We ran r²SCAN on the point defect Zn_Y× (14-fold site) in Y₅Zn₂Bi (space group I4/mcm, tetragonal) (32-atom cell) and found that its density of states within about 0.4 eV of the Fermi level is 0.715 states/eV per atom.

We ran LAK on the point defect Al_Sb× (site 2 of 2) in Al₇As₄Sb₃ (space group Imm2, orthorhombic) (28-atom cell) (remark: doubtful) and found that its computed widest gap near the Fermi level is 0.488 eV. Measurements on Al7As4Sb3 (alloy, F-43m) find a band gap of 1.64 eV (film, photocurrent spectrum).